First-principles data

## filled skutterudite LaRu4As12 [Im-3]
HISS results
density of electronic states g(E) within roughly 0.4 eV on either side of the Fermi level: 0.249 states/eV per atom

## triclinic BaAgF5 (barium silver fluoride) [P-1], (001) surface plane, film 7.6 angstroms in thickness
r²SCAN+D3(BJ)-ATM results
ionization potential (IP): 8.78 eV

## orthorhombic Sc2PdCuAl4 intermetallic [Amm2], (010) surface plane, film 10.3 angstroms in thickness
HSE06 results
computed band-gap energy: 0.00 eV

## tetragonal NiAg8 intermetallic [I4/mmm], substitutional gold impurity at the silver site (AuAg) (next to 10 Ag and 2 Ni), sublattice concentration 1/24
r2SCAN results
density of electronic states g(E) within roughly 0.4 eV on either side of the Fermi level: 0.382 states/eV per atom

## monoclinic YSc4InN6 (yttrium scandium indium nitride) [Pm], neutral nitrogen vacancy (VN) (next to 2 In, 3 Sc and 1 Y), supercell of 24 atoms
LAK results
computed maximum bandgap in the neighbourhood of the Fermi energy: 0.900 eV
computed occupied-unoccupied gap: 0.000 eV

## tetragonal Ba8Bi5Se (barium bismuth selenide) [I-4], neutral barium self-interstitial (Ba_i), supercell of 28 atoms
r2SCAN results
density of electronic states g(E) within roughly 0.4 eV on either side of the Fermi level: 0.021 states/eV per atom

## orthorhombic CoNiSi (cobalt nickel silicide) [Pnma], substitutional molybdenum impurity at the cobalt site (MoCo), sublattice concentration 1/8
HSEsol results
density of electronic states g(E) within roughly 0.4 eV on either side of the Fermi level: 0.478 states/eV per atom

## orthorhombic In3Ga5P8 (indium gallium phosphide) [Amm2], neutral lithium in an interstitial position (Li_i), 32-atom host supercell, chemical potentials taken from the elemental phases
PBEsol results
defect formation energy: 0.35 eV

## A15 Cr3Si, substitutional indium impurity at the chromium site (InCr), sublattice concentration 1/24
r²SCAN+rVV10 results
density of electronic states g(E) within roughly 0.4 eV on either side of the Fermi level: 0.692 states/eV per atom

## TlSe-type InGaTe2, substitutional niobium impurity at the gallium site (NbGa), sublattice concentration 1/8
PBEsol+DMFT results
max. long-lived d moment (PM state): 1.585 Bohr magnetons
maximum instantaneous local moment of a d shell: 2.185 Bohr magnetons

## Ag2Ga2S3Te [C2], P substituting for S (site 1 of 2), 1 in 12
HSE06 results
remark: doubtful
total spin moment ms of the cell: 1 Bohr magnetons

## Ti3AlC2 MAX phase, substitutional sodium impurity at the titanium site (NaTi) (3-fold site), sublattice concentration 1/24
HSE06 results
ΔE_sub: 5.35 eV

## alpha-cristobalite GeO2, substitutional selenium impurity at the germanium site (SeGe), sublattice concentration 1/8
r²SCAN+rVV10 results
computed maximum bandgap in the neighbourhood of the Fermi energy: 3.250 eV
computed occupied-unoccupied gap: 3.250 eV
experimental value: undoped GeO2 (rutile, P42/mnm): band gap = 4.68 eV

## Ga2SeTe2 [Cc], P substituting for Se, 1 in 6
HSE06 results
computed maximum bandgap in the neighbourhood of the Fermi energy: 1.110 eV
computed occupied-unoccupied gap: 1.110 eV
total spin moment ms of the cell: 1 Bohr magnetons
largest atomic spin magnetic moment: 0.458 Bohr magnetons
experimental value: undoped Ga2SeTe2 (defect zincblende, vacancies without long-range order, F-43m): band gap = 1.27 eV (optical transmission and reflectance)

## rhombohedral SrCrF6 (strontium chromium fluoride) [R-3m], (11-20) surface plane, film 7.1 angstroms in thickness
r2SCAN results
remark: doubtful: the reference from which the result counts may be unsound
surface formation energy: 0.14 J m⁻²

## triclinic Ta3NbC (tantalum niobium carbide) [P-1], neutral tantalum vacancy (VTa) (site 2 of 3), supercell of 30 atoms
PBEsol results
density of electronic states g(E) within roughly 0.4 eV on either side of the Fermi level: 0.719 states/eV per atom

## trigonal Sc3AgAl3Ge2 (scandium silver aluminum germanide) [P31m], neutral antisite aluminum on the scandium sublattice (AlSc), supercell of 27 atoms
LDA results
density of electronic states g(E) within roughly 0.4 eV on either side of the Fermi level: 0.497 states/eV per atom

## orthorhombic TiTaNi2Si2 (titanium tantalum nickel silicide) [Amm2], neutral titanium vacancy (VTi), 24-atom host supercell, chemical potentials taken from the elemental phases
r2SCAN results
defect formation energy: 2.93 eV

## trigonal Na2Nb2Se3S [P3m1], neutral selenium vacancy (VSe) (site 3 of 3), supercell of 32 atoms
HSE06 results
computed maximum bandgap in the neighbourhood of the Fermi energy: 0.785 eV
computed occupied-unoccupied gap: 0.785 eV

## rhombohedral Nb2CSb(11-20) surface [R-3m], film 11.4 angstroms in thickness
PBEsol results
density of electronic states g(E) within roughly 0.2 eV on either side of the Fermi level: 0.741 states/eV per atom

## SrZn2AlSi [I4mm], (100) surface, 4.2 Å film
PBEsol results
density of electronic states g(E) within roughly 0.2 eV on either side of the Fermi level: 0.455 states/eV per atom

## orthorhombic CuGeO3 [Pmma], substitutional iron impurity at the germanium site (FeGe), sublattice concentration 1/6
rVV10 results
remark: not the ground state
total spin moment ms of the cell: 6 Bohr magnetons
largest atomic spin magnetic moment: 2.986 Bohr magnetons

## ZrS2Br2, substitutional chlorine impurity at the bromine site (ClBr) in a sheet, with 6.25% chlorine
TASK results
remark: doubtful: the result may have an error that comes from the set-up or the analysis
ionization potential (IP): 6.50 eV

## tetragonal La2AgGa2 intermetallic [P4/mbm], (100) surface plane, film 14.2 angstroms in thickness
r2SCAN results
mean nearest-neighbour distance: 2.925 Å
height difference between the highest and lowest nuclei in the film: 13.14 Å
minimum interatomic distance: 2.728 Å

## Nb2IrCo3 [P63/mmc]
HSE12s results
density of electronic states g(E) within roughly 0.4 eV on either side of the Fermi level: 0.636 states/eV per atom

## InGaS3 [P61], Ru substituting for Ga, 1 in 6
PBEsol+DMFT results
max. long-lived d moment (PM state): 0.384 Bohr magnetons
maximum instantaneous local moment of a d shell: 1.402 Bohr magnetons

## hexagonal Sr2Zn2GeSn(11-20) surface [P-6m2], film 8.9 angstroms in thickness
HSE12 results
computed minimum direct band gap: 0.803 eV

## TaWMo5 [I4mm], Hf substituting for Mo (site 1 of 5), 1 in 25
PBEsol results
density of electronic states g(E) within roughly 0.4 eV on either side of the Fermi level: 0.520 states/eV per atom

## tetragonal Ta4Mo intermetallic [I4/mmm], (001) surface plane, film 8.2 angstroms in thickness
r²SCAN+SOC results
work function Φ: 3.89 eV

## rhombohedral Pb2CdSnSe4 (lead cadmium tin selenide) [R3m]
revTPSS results
CBM effective mass: 0.14 mₑ

## hexagonal TaSn2 intermetallic [P6222], (0001) surface plane, film 9.8 angstroms in thickness
r2SCAN results
mean nearest-neighbour distance: 2.827 Å
height difference between the highest and lowest nuclei in the film: 7.881 Å
minimum interatomic distance: 2.746 Å

## Nb2TiC3 [C2/m], neutral Nb vacancy (site 3 of 3), 36-atom cell, from the pure elements
r2SCAN results
defect formation energy: 5.44 eV